First-principles data

| Crystal | Symmetry | System | Theory | Remark | Result | experiment |
|---|---|---|---|---|---|---|
| theta-CuAl2 | I4/mcm | - | GGA-PBEsol | - | DOS within ~0.2 eV of E_F 0.339 states/eV per atom; Voigt–Reuss–Hill shear modulus 43.42 GPa; Young's modulus (Voigt–Reuss–Hill average) 115.0 GPa; C11 182.5 GPa; C12 77.29 GPa; C13 66.08 GPa | shear modulus = 41.4 GPa (4.2 K, ultrasonic pulse-echo), Young's modulus = 109.9 GPa (theta phase, 4.2 K, pulse-echo-overlap ultrasound) |
| trigonal WTiC | P3m1 | - | r²SCAN | - | (ρλ)_avg over directions 52.35 10⁻¹⁶ Ω m²; (ρλ)_ab 56.20 10⁻¹⁶ Ω m²; ρλ along the c-axis 46.05 10⁻¹⁶ Ω m²; isotropic Poisson ratio (VRH) 0.279; isotropic aggregate V_P 6.351 km s⁻¹; transverse sound velocity v_t of the polycrystalline aggregate 3.516 km s⁻¹ | - |
| tetragonal Ge2SiC | P-4m2 | - | GGA-PBE | - | average volume per atom 16.9 Å^3/atom | - |
| β-PbLi | Pm-3m | - | GGA-PBEsol | - | bulk elastic modulus 36 GPa | - |
| ZrWN | P4/nmm | - | GGA-PBEsol | - | lowest q = 0 optical phonon frequency ν_opt (minus sign if imaginary) 29.17 1/cm | - |
| tetragonal Al2GaN3 | I4/mmm | +3% uniaxial strain along [100], other dimensions held | rev-vdW-DF2 | doubtful | average electron effective mass 0.35 m_0 | - |
| trigonal WTiN | P3m1 | - | GGA-PBEsol | - | (ρλ)_avg over directions 10.09 10⁻¹⁶ Ω m²; (ρλ)_ab 10.41 10⁻¹⁶ Ω m²; ρλ along the c-axis 9.511 10⁻¹⁶ Ω m²; isotropic Poisson ratio (VRH) 0.278; isotropic aggregate V_P 6.373 km s⁻¹; transverse sound velocity v_t of the polycrystalline aggregate 3.533 km s⁻¹ | - |
| rock-salt BaS | Fm-3m | - | GGA-PBEsol | - | a-axis length 6.331 Å; density 4.434 g/cc; average nearest-neighbor distance 3.165 Å; average nearest-neighbor distance around Ba (CN = 6) 3.165 Å | a = 6.39 Å (rock salt), density = 4.25 g/cm³ (cubic, 298 K) |
| half-Heusler SnNiTi | - | - | GGA-PBEsol | - | average volume per atom 16.9 Å^3/atom | volume = 17.44 Å³/atom (diffraction) |
| RuTi | Pm-3m | on the lattice of RuAl | r²SCAN | - | DOS within ~0.2 eV of E_F 0.237 states/eV per atom; average v_F 7.760 10⁵ m/s; Voigt–Reuss–Hill shear modulus 147.4 GPa; Young's modulus (Voigt–Reuss–Hill average) 383.6 GPa; C11 589.0 GPa; C12 187.9 GPa | - |
| orthorhombic PbSr | Cmcm | - | GGA-PBEsol | without LO-TO splitting | maximum zone-center phonon frequency (no LO-TO splitting) 118 1/cm | - |
| half-Heusler NiHfSi | - | at 2 GPa | GGA-PBE | without LO-TO splitting | maximum zone-center phonon frequency (no LO-TO splitting) 301 1/cm | - |
| rhombohedral ordered AlP0.5As0.5 | R-3m | - | GFN1-xTB (tight binding) | - | average volume per atom 16.8 Å^3/atom | - |
| rock-salt NaBr | Fm-3m | -1.5% biaxial strain in the (110) plane, other dimensions held | r²SCAN | - | calculated minimum direct band gap 5.096 eV | unstrained NaBr (Fm-3m): band gap = 7.1 eV |
| wurtzite MgSe | P63mc | - | GGA-PBE | - | harmonic average of the effective mass of holes over crystal directions 0.506 m_0 | - |
| tetragonal TiScN2 | P4/mmm | - | GGA-PBEsol | - | average volume per atom 10.2 Å^3/atom | - |